Simulation summary

crystal & symmetry & case & lab value & method & average volume per atom [A^3/atom] \\
\hline
Zr4Al3C6 & P63/mmc & at 2.5 GPa & - & SevenNet-l3i5 (machine-learned potential) & 12.3 \\
CrAgS2 & No. 12 & -2.4% isotropic strain within the (001) plane & unstrained CrAgS2 (R3m): volume 17.93 Å³/atom (4 K, diffraction) & MACE-MPA-0 (machine-learned potential) & 19.5 \\
InScYN3 & No. 44 & - & - & PET-OMat-S (machine-learned potential) & 13.1 \\
Zn2CdMgO4 & No. 6 & uniaxial [010] strain of +2.4% & - & PBE & 13.5 \\
TiSi2GeO8 & No. 2 & pressurized to 16 GPa & - & PBEsol & 8.4 \\
In2Ir & No. 70 & +1.6% isotropic strain within the (010) plane & - & SevenNet-0 (machine-learned potential) & 20.7 \\
Pt & - & pressurized to 8 GPa & Pt (Fm-3m) at ambient pressure: volume 15.08 Å³/atom (diffraction) & rev-vdW-DF2 & 15.1 \\
Ga3InO6 & No. 8 & - & - & PBEsol & 11.5 \\
GaAl5P6 & P3m1 & - & - & PBE & 20.9 \\
ZnMgO2 & No. 99 & uniaxial [001] strain of +1.5% & - & PBEsol & 9.6 \\
AlHgSc6C2 & No. 123 & -0.75% isotropic strain within the (001) plane & - & PBEsol & 17.7 \\
TiBaO3 & No. 38 & - & volume 12.87 Å³/atom (diffraction) & PET-OMat-S (machine-learned potential) & 13.6 \\
K5PS4Cl2 & No. 38 & - & - & PBE & 32.1 \\
B2 LuAu & Pm-3m & - & volume 21.35 Å³/atom (diffraction) & LAK & 22.3 \\
ZrPbO3 & No. 62 & - & ZrPbO3 (Pbam): volume 14.27 Å³/atom (100 K, diffraction) & SevenNet-l3i5 (machine-learned potential) & 14.6 \\
Cd2OSe & No. 166 & - & - & SevenNet-l3i5 (machine-learned potential) & 18.3 \\
SnSi3Ge4 & No. 38 & +1.2% isotropic strain within the (001) plane & - & PBEsol & 23.2 \\
Co3ZnC & No. 221 & FM & - & PBEsol & 10.1 \\
W2AlLiO8 & No. 3 & - & - & PBE & 10.6 \\
PdCo2Fe & No. 99 & - & - & SevenNet-0 (machine-learned potential) & 12.3 \\
Ge3SiO8 & P2/m & at 10 GPa & - & PET-MAD-S 1.6 (machine-learned potential) & 8.6 \\
YSc2N3 & No. 164 & - & - & SevenNet-l3i5 (machine-learned potential) & 12.6 \\
SnGe3S4 & No. 65 & - & - & PET-OMat-S (machine-learned potential) & 21.3 \\
VBaSe3 & No. 194 & without spin polarization & VBaSe3 (P63/mmc): volume 24.87 Å³/atom (diffraction) & PBEsol & 23.5 \\